Calculated properties

Experimentally, unstrained MgO (Fm-3m) has a static permittivity of 9.6 (298 K, dc). When MgO in Fm-3m (+3% biaxial strain in the (111) plane) is calculated with PBEsol, the static dielectric constant is 11.8.
Experimentally, unstrained CsCl (phase not stated) has a static permittivity of 7.2 (single crystal, low frequency). When B1 cesium chloride (+2% biaxial strain parallel to (001), zero out-of-plane strain) is calculated with PBEsol, the static dielectric constant is 6.7.
When CdGaAlSe4 in I-4 (on the lattice of ZnGaAlSe4) is calculated with PBEsol, the static dielectric constant is 10.2.
When ZnCdS2 in P-4m2 is calculated with PBE, the static dielectric constant is 10.0.
We ran LDA on palmierite-type Sr3P2O8 ((0001)-plane biaxial strain: +1.6%) and found that its static dielectric constant is 22.5.
Experiment gives Hf0.5Zr0.5O2 (alloy) a static permittivity of 61 (10 nm film, 1 kHz, zero bias, oxygen-deficient (0.1 s ozone dose), mixed orthorhombic/tetragonal, small-signal capacitance). We ran PBE on HZO in P-4m2 (at the lattice parameters of HfGeO4) and found that its static dielectric constant is 44.9.
When MgLi2C2O6 in R-3 is calculated with PBEsol, the static dielectric constant is 8.1.
When Zn2SSe in P3m1 is calculated with LDA, the static dielectric constant is 9.2.
When Zn3S2Se in P3m1 is calculated with PBEsol, the static dielectric constant is 9.3.
When LiNaCl2 in P4/mmm is calculated with PBEsol, the static dielectric constant is 57.0.
Experiment gives unstrained LiCl (Fm-3m) a static permittivity of 11.05 (static). When rock-salt LiCl in Fm-3m (+1% biaxial strain in the (110) plane) is calculated with PBEsol, the static dielectric constant is 12.1.
Measurements on GeO2 (P42/mnm) find a static permittivity of 14.5 (single crystal, in the basal plane, infrared reflectance). We ran PBEsol on germanium dioxide in I41/amd and found that its static dielectric constant is 11.7.
When ScInN2 in P4/nmm is calculated with PBE (remark: doubtful), the static dielectric constant is 53.7.
When AlScN2 in P4/mmm is calculated with PW91 (remark: doubtful), the static dielectric constant is 96.6.
When ZnCd2S2Se in Imm2 (-1.2% uniaxial deformation along [010]) is calculated with PBEsol (remark: doubtful), the static dielectric constant is 10.1.
We ran PBEsol on Al2GaInN4 in Pm (+0.75% uniaxial deformation along [100]) and found that its static dielectric constant is 10.2.
When Zn2TeSe in P-4m2 is calculated with PBE (remark: doubtful), the static dielectric constant is 11.8.
When InAlN2 in P3m1 (+1% biaxial strain in the (0001) plane) is calculated with PBE (remark: doubtful), the static dielectric constant is 11.4.
We ran PBEsol on Al3GaAs4 in Amm2 (-3% uniaxial deformation along [100]) (remark: doubtful: the k-mesh, or the interpolation on it, may be too coarse) and found that its static dielectric constant is 12.4.
In experiments on unstrained ZrO2 (tetragonal, P42/nmc), the static permittivity is 26 (ceramic, 298 K, at 100 kHz). When tetragonal zirconia ((001)-plane biaxial strain: -1%) is calculated with PBEsol, the static dielectric constant is 40.8.
When Y2Mg3As4 in P-43m ((001)-plane biaxial strain: +1.5%) is calculated with PBE, the static dielectric constant is 12.2.
We ran PBEsol on AlInSc2N4 in R-3m and found that its static dielectric constant is 36.5.
When half-Heusler PtZrGe (at the lattice parameters of TiPtGe) is calculated with PBE, the static dielectric constant is 19.1.
When NaNCO in R3m (+2.4% uniaxial deformation along [0001]) is calculated with PBE, the static dielectric constant is 4.9.